At the revPBE level, FeCo in Cmmm shows a DOS near EF (about ±0.2 eV) of 0.795 states/eV per atom, a near-EF spin polarization of -61.42 % and a max. atomic spin moment ms of 2.667 μ_B. When FeCo (Pm-3m) is measured, the ordered moment is 2.9 μB (for Fe, ordered alloy, neutron diffraction and magnetometer).
According to PET-OMat-S (machine-learned potential), LiAuB2Si2 in P-3m1 has a lowest zone-center optical phonon frequency (negative if imaginary) of -98.97 cm-1.
According to GGA-PBE, ordered Ta0.5Nb0.5Co3 in P4/mmm (+1% uniaxial strain along [100]) has a calculated band-gap energy of 0.00 eV.
According to GGA-PBE, MoVB4 in Pmmm (on the lattice of NbMoB4) has a DOS near EF (about ±0.2 eV) of 0.537 states/eV per atom.
At the GGA-PBEsol level, AlAgS2 in P3m1 shows a volume of 17.9 A^3/atom. As measured, it has a volume of 18.14 Å³/atom (diffraction).
At the CHGNet 0.3.0+D3(BJ) (machine-learned potential) level, tetragonal SrZrO3 in I4/mcm (-2.4% biaxial strain in the (001) plane) shows a volume of 13.6 A^3/atom. When unstrained SrZrO3 (Pnma) is measured, the volume is 13.79 Å³/atom (diffraction).
At the r²SCAN level, SrGe6N8 in Imm2 shows a volume of 13.6 A^3/atom.
At the GW (G₀W₀@PBE) level, SiC3 in P-4m2 shows a calculated band-gap energy of 2.17 eV.
At the HSE level, Sc3YIn4N8 in P3m1 shows a calculated Eg (direct) of 1.929 eV.
At the r²SCAN level, PbHgSSe in Pmm2 shows a formation enthalpy of -0.31 eV/atom.
At the r2SCAN+D3(BJ) level, AlGa2BN4 in Pmm2 shows a calculated Eg (direct) of 2.746 eV.
At the GGA-PBEsol level, PbSnSeTe in R3m (-3.6% biaxial strain in the (0001) plane, other dimensions held) shows a ⟨dNN⟩ of 2.970 angstrom, a shortest Pb–neighbor distance in the first coordination shell of 3.002 angstrom and a maximum distance from Pb to its first-shell neighbors of 3.126 angstrom.
At the GW (G₀W₀@PBE) level, Zn3SSeTe in P3m1 shows a calculated band-gap energy of 0.97 eV.
According to GGA-PBE, V3TiO6 in R3m has a formation enthalpy of -2.14 eV/atom.
According to rSCAN, rock-salt TiC (at 12 GPa) (remark: without LO-TO splitting) has a highest-frequency Γ mode without LO–TO splitting of 557 cm-1.
According to GGA-PBE, ordered Ga0.75Al0.25As in R3m has a calculated Eg (direct) of 0.691 eV. As measured, Ga0.75Al0.25As (alloy, F-43m) has a band gap of 1.81 eV (film, 300 K, direct, reflectivity).
According to rVV10, SbTe in P-3m1 has an elastic tensor component C44 of 30.55 GPa and a Poisson's ratio νH in the Hill approximation of 0.249.
According to DFT-LDA, VNb3O8 in Cmmm (remark: not the ground state) has a DOS near EF (about ±0.4 eV) of 0.551 states/eV per atom, a near-EF spin polarization of 25.27 % and a max. atomic spin moment ms of 1.887 μ_B.
At the GGA-PBEsol level, NbInO4 in Cmmm (on the lattice of BiNbO4) shows a ⟨dNN⟩ of 2.075 angstrom and an average distance from the In site to its 6 nearest neighbors of 2.273 angstrom.
At the GGA-PBE level, CoNiTe2 in P-3m1 (+1% uniaxial strain along [0001]) shows a calculated band-gap energy of 0.00 eV.
According to PET-OMat-S (machine-learned potential), Cd5Hg3S7Se in R3m has a lowest zone-center optical phonon frequency (negative if imaginary) of 16.61 cm-1.
At the DFT-LDA level, 2H-MoSe2 (at 1 GPa) shows a calculated Eg (direct) of 1.536 eV. When MoSe2 (2H, P63/mmc) at ambient pressure is measured, the smallest direct gap is 1.69 eV (single crystal, 77 K, A exciton series limit, E perpendicular to c, exciton absorption series).
At the revPBE+D3 level, ordered Mg0.75Zn0.25O in Pm-3m (remark: doubtful: it includes the strain energy of another functional's geometry) shows a relative energy vs. the C2/m polymorph of 1.22 meV atom⁻¹.
At the GGA-PBE level, ScPO4 in I-4 (+1.6% biaxial strain in the (001) plane) (remark: doubtful) shows a directionally averaged hole effective mass (harmonic mean) of 2.033 mₑ.